compound, space group, method, remark, cell volume per atom [Å^3/atom], measured
La2PtSn2, C2/m, PET-OMAD-S (machine-learned potential), -, 26.4, -
tetragonal LaIr2GeSi, No. 107, PET-OMAD-S (machine-learned potential), -, 17.7, -
Sr2Al3, Cmcm, HSE, -, 29.5, -
Au3In3S3Te2Se, Cm, HSE, doubtful: this method may have relaxed the cell to another structure than the given one, 29.8, -
hexagonal LaH2F, No. 186, HSE, -, 12.6, -
YAu4Sn, P4/mmm, PET-OMat-S (machine-learned potential), -, 21.0, -
PdAu5Cu8, Cmmm, SevenNet-0 (machine-learned potential), -, 14.4, -
monoclinic manganese beryllium telluride (Mn5BeTe6), No. 8, MACE-MPA-0 (machine-learned potential), not the ground state, 31.2, -
Y4CoIrPd, P2/m, r²SCAN, -, 22.3, -
VPt2Si3, P-4m2, PET-OMat-S (machine-learned potential), -, 16.4, -
rhombohedral ordered ZnSe0.6Te0.4, No. 160, GGA-PBEsol, -, 24.5, -
orthorhombic Hf4AlGeB2, No. 38, r²SCAN, -, 17.5, -
monoclinic YNiZn3 intermetallic, No. 11, r²SCAN, -, 16.7, -
tetragonal PtAg5 intermetallic, No. 123, r²SCAN, -, 16.8, -
monoclinic Ge6Si5C, No. 8, GGA-PBEsol, -, 19.5, -
rhombohedral BiSbIn2O6, No. 146, MACE-MPA-0 (machine-learned potential), -, 15.4, -
monoclinic ScIBr, No. 11, SCAN+rVV10, -, 30.1, -
hexagonal Sc3Pt2Ag3 intermetallic, No. 189, r²SCAN, -, 18.9, -
monoclinic Rb2IrO2F4, No. 12, r²SCAN, -, 16.4, -
KICl2, C2/c, r2SCAN+D3(BJ)-ATM+SOC, -, 36.3, KICl2 (P21/c): volume = 33.47 Å³/atom (diffraction)
tetragonal calcium nickel silver germanide (CaNiAgGe), No. 129, SevenNet-l3i5 (machine-learned potential), -, 20.0, -
W2V2S5Te3, Pm, rev-vdW-DF2, -, 20.7, -
Hf6CN, P312, SevenNet-l3i5 (machine-learned potential), -, 17.6, -
orthorhombic MgIrZn2 intermetallic, No. 69, GGA-PBEsol, -, 14.2, -